Simulation summary

With PET-OMAD-S (machine-learned potential), we obtain for Zn₄InHg₃Al₄ (I4mm) a cell volume per atom of 18 A^3/atom.

With GGA-PBEsol, we obtain for RhCuAl6 (Fm-3m) a cell volume per atom of 15 A^3/atom.

With MN15, we obtain for CaSn2S3 (I4/mmm) a cell volume per atom of 25 A^3/atom.

Calculations on LaOs₂Si₂ (I4/mmm) with BEEF-vdW yield a cell volume per atom of 18 A^3/atom.

Calculations on NbP₂ (C2/m) (biaxially strained by -0.5% in the (001) plane) with HSE yield a cell volume per atom of 16 A^3/atom.

With GGA-PBEsol, we obtain for BaB₂PbO₆ (R-3) (biaxially strained by +2% in the (10-10) plane) a cell volume per atom of 14 A^3/atom.

Calculations on WZnAl2 (I-4m2) (at 10 GPa) with HSE yield a cell volume per atom of 14 A^3/atom.

With rev-vdW-DF2, we obtain for CuNb₂Sb₃ (P-4m2) (-0.75% uniaxial deformation along [001]) a cell volume per atom of 20 A^3/atom.

With r2SCAN+rVV10, we obtain for Co₃NiF₄Br₄ (Cm) a cell volume per atom of 18 A^3/atom.

With optB86b-vdW, we obtain for Ag2Au3Zn (P4/mmm) a cell volume per atom of 17 A^3/atom.

Calculations on w-BAs with GGA-PBEsol yield a cell volume per atom of 14 A^3/atom. Experimentally, BAs (F-43m) has a volume of 13.63 Å³/atom (diffraction).

With SevenNet-l3i5 (machine-learned potential), we obtain for SrPdBi₂O₆ (R3) a cell volume per atom of 16 A^3/atom.

With GGA-PBEsol, we obtain for Ba3MoO6 (C2/m) (-0.75% biaxial strain in the (001) plane) a cell volume per atom of 16 A^3/atom.

With SevenNet-0 (machine-learned potential), we obtain for RbKTe (P4/nmm) a cell volume per atom of 46 A^3/atom.

With r²SCAN, we obtain for MgHgSn₂P₄ (I-4) (-1.6% uniaxial deformation along [001]) a cell volume per atom of 25 A^3/atom.

With r2SCAN+rVV10, we obtain for SrPbTeO₆ (P312) a cell volume per atom of 15 A^3/atom.

With r2SCAN+rVV10, we obtain for Sc3Pd2Ni (P4/mmm) a cell volume per atom of 17 A^3/atom.

With AM05, we obtain for Ca5VO6 (C2/m) (remark: not the ground state) a cell volume per atom of 13 A^3/atom.

With LDA, we obtain for Hg₄Zn₂S₃Se₃ (P3m1) (biaxially strained by -1.5% in the (0001) plane) a cell volume per atom of 24 A^3/atom.

Calculations on hexagonal Na3Sb (P63/mmc) with HSE yield a cell volume per atom of 29 A^3/atom. As measured, Na3Sb (P63/mmc) has a volume of 29.48 Å³/atom (diffraction).

With AM05, we obtain for TiNH (F-43m) a cell volume per atom of 8 A^3/atom.

Calculations on Zr₂CoSi₂ (Immm) with r²SCAN yield a cell volume per atom of 16 A^3/atom.

With SevenNet-l3i5 (machine-learned potential), we obtain for K₂Lu₄TaNbO₁₂ (Cm) a cell volume per atom of 14 A^3/atom.

With GGA-PBEsol, we obtain for YAsO₃ (R3m) a cell volume per atom of 17 A^3/atom.

With r²SCAN, we obtain for FePt₂Mn (C2/m) a cell volume per atom of 14 A^3/atom.

Calculations on SrMgZnGa₂ (I-4m2) with mBEEF yield a cell volume per atom of 22 A^3/atom.

Calculations on Zr₂Fe₂Al (Immm) (-1.5% uniaxial deformation along [100]) with r²SCAN yield a cell volume per atom of 16 A^3/atom.

With SevenNet-0 (machine-learned potential), we obtain for Mn3FeAl4 (P4/mmm) (+1.5% biaxial strain in the (110) plane) a cell volume per atom of 13 A^3/atom.

With r²SCAN, we obtain for ZrPbO₄ (I4₁/a) a cell volume per atom of 12 A^3/atom.

Calculations on Hg₂Zn₄Se₃Te₃ (P3m1) with r2SCAN+rVV10 yield a cell volume per atom of 27 A^3/atom.

Calculations on LaNiAl₃ (I4mm) with PET-OMat-S (machine-learned potential) yield a cell volume per atom of 19 A^3/atom.

Calculations on Cu₂Ag₂SnSb (P4mm) with HISS+SOC yield a cell volume per atom of 18 A^3/atom.